Simulation summary

Q: What does DFT-r2SCAN give for Be3WN4 (space group Pmn21)?
A: The magnetic moment is 0.00 μB per atom.

Q: What does DFT-r2SCAN give for FeSe₂Sn (space group Pmmn)?
A: The electron density-of-states effective mass is 3.19 mₑ, the m*e along the lightest axis is 2.45 mₑ, the effective electron mass mn* in the direction of largest mass is 23.45 mₑ, the vertical energy gap from the conduction band edge to the next band up is 0.48 eV, the m*_DOS,h is 0.94 mₑ and the smallest principal effective mass of holes is 0.11 mₑ.

Q: What does strained cells' stresses (r2SCAN+rVV10) give for YBiBr6 (space group R3) (temperature: 300, bands: hse06, carriers: holes, doping: 19)?
A: The longitudinal modulus M passed to AMSET is 21 GPa.

Q: What does a relaxation time of 10 fs in r2SCAN with spin-orbit coupling give for BaMg₂P₂ (space group P-3m1) (temperature: 600, doping: 21)?
A: The maximum n-type power factor at 600 K (τ = 10 fs) is 39.4 μW/(cm K²) and the maximum p-type power factor at 600 K (τ = 10 fs) is 49.9 μW/(cm K²).

Task: estimate the DFT-r2SCAN result for AsBaCdSb (space group Imm2).
Answer: V/N 29.9 A^3/atom

Q: What does PBEsol, with polar phonons by Feynman's polaron give for CaNaP (space group P4/nmm)?
A: The large-polaron mass m_pol (electrons) is 0.370 mₑ.

In the lab, TeO2 (P41212) shows an optical gap of 3.5 eV.
Q: What does derived from HSE06 and from r2SCAN's bands fitted to HSE06's (with spin-orbit coupling) give for alpha-tellurium dioxide (temperature: 300, bands: hse06, carriers: holes, doping: 19)?
A: The calculated energy gap including spin-orbit interaction is 4.06 eV.

Task: estimate the DFT-r2SCAN result for KCuH2 (space group R-3m).
Answer: magnetic moment 0.00 μB per atom

Q: What does r2SCAN's bands fitted to HSE06's (with spin-orbit coupling) give for NbCl4 (space group C2/m)?
A: The band gap used in the calculation (HSE06 with spin-orbit coupling) is 2.02 eV.

Q: What does DFT-PBEsol give for Ga₄V (space group Im-3m)?
A: The formation energy is -0.06 eV atom⁻¹.

Q: What does r2SCANh give for NaNbN2 (space group R-3m)?
A: The calculated bandgap is 1.92 eV.

Task: estimate the DFT-r2SCAN result for SiTeTi (space group P4/nmm).
Answer: bulk resistivity at room temperature 17.5 micro-ohm cm

Task: estimate the DD-r2SCANH with spin-orbit coupling result for cubic CsPbCl3 (space group Pm-3m).
Answer: calculated bandgap 2.34 eV

Experimentally, Bi5La3Ti (P63/mcm) has a volume of 29.26 Å³/atom (293 K, diffraction).
Task: estimate the r2SCAN+rVV10 result for Bi₅La₃Ti (space group P6₃/mcm).
Answer: V/N 29.5 A^3/atom

Task: estimate the r2SCAN+D4 result for GaH₂N (space group P-3m1).
Answer: ρ 3.38 g/cm3 and formation energy ΔEcp relative to the most competing phases 47 meV per atom

Task: estimate the HSE06+D3 result for ammonia gallane (space group R3m).
Answer: calculated lowest direct bandgap 6.08 eV, ρ 1.94 g/cm3 and formation energy ΔEcp relative to the most competing phases 29 meV per atom